When Rh2Bi2O7 pyrochlore is calculated with SCAN, the energy of formation is -1.1 eV per atom.
When Zn3BaO4 (P3121, #152) is calculated with r2SCAN+rVV10, the energy of formation is -2.0 eV per atom.
We ran HSE on La2Sr3Te2O12 (P21/c, #14) and found that its computed band gap is 5.1 eV.
We ran r²SCAN on Rh2LaSi (Cmcm, #63) and found that its computed band gap is 0.0 eV.
When InGaAs2 (I-42d) is calculated with HSE, the computed least direct gap is 0.77 eV and the computed band gap with spin-orbit coupling is 0.66 eV. Measurements on Ga0.5In0.5As (alloy) find a band gap of 0.8 eV (polycrystal, 100 K, direct, n = 5e16 to 2.5e18 cm-3, photoconductivity). Measurements on Ga0.5In0.5As (alloy, F-43m) find a band gap of 0.75 eV.
We ran HSE on Al2Ag3Si3BO12 (Cc, #9) and found that its computed least direct gap is 4.11 eV, its computed band gap with spin-orbit coupling is 4.05 eV, its density is 3.11 g/cm³ and its energy above competing phases is 48 meV/atom.
We ran rev-vdW-DF2 on TeS2 (P-3, #147) (remark: with spin-orbit coupling) and found that its energy above competing phases is 32 meV/atom.
We ran a hybrid's calculation of manganese's light (HSE06 ΔSCF on r2SCAN+U's structure, scaled to measurement) on Sn2MgSrO6 (P42/nmc, #137) (ion: Mn2+) and found that its energy of Mn²⁺'s emission is 2.39 eV.
When the (20-21) facet of TiP-type ZrAs is calculated with r²SCAN, the surface energy is 1.3 J/m².
When Va_O× in CrPdO2 (R-3m, #166) is calculated with r²SCAN, the change of the net moment by a vacancy is 0.02 μB.
When BiAsSe3 (C2/m, #12) is calculated with r2SCAN+D4, the net moment is 0.0 μB per atom.
When the (101) facet of ordered Ba0.2Ca0.8Te (C2/m, #12) is calculated with r2SCAN+rVV10, the surface energy is 0.4 J/m².